Computed values

## AlGaNP(112̄0) surface (space group P3m1), 7.1 Å film
rSCAN results
ionization potential (IP): 5.67 eV

## ordered W₀.₂₅Mo₀.₇₅S₁.₅Se₀.₅ (space group P3m1)
GFN1-xTB (tight binding) results
remark: doubtful: it relaxed to a cell whose proportions differ from the given one's by over 8%
calculated energy separation between the highest filled and lowest empty states: 0.093 eV

## WMo3N4 (space group P-3m1), Ta substituting for W, 1 in 4
PET-OMat-S (machine-learned potential) results
energy of substitution: -1.64 eV

## Hf₂S₅SeTa (space group Cm), nanosheet, 2 layers
DFT-r2SCAN results
DOS within ~0.2 eV of EF: 0.287 states/eV per atom

## matlockite PbFCl (space group P4/nmm), (100) surface, 8.0 Å film
HSE06@PBE results
calculated band-gap energy: 4.80 eV
measured: bulk PbFCl (P4/nmm): optical gap = 4.59 eV (single crystal, transmission edge)

## TaNb2N3 (space group Amm2)
DFT-PBEsol results
DOS within ~0.2 eV of EF: 0.088 states/eV per atom

## C₅Hf₆(110) surface (space group C2/m), 14.1 Å film
DFT-PBEsol results
work function: 2.38 eV

## PdPtSi₂ (space group Pmn2₁)
DFT-PBE results
remark: doubtful: it includes the strain energy of another functional's geometry
formation energy from the elements: -0.61 eV atom⁻¹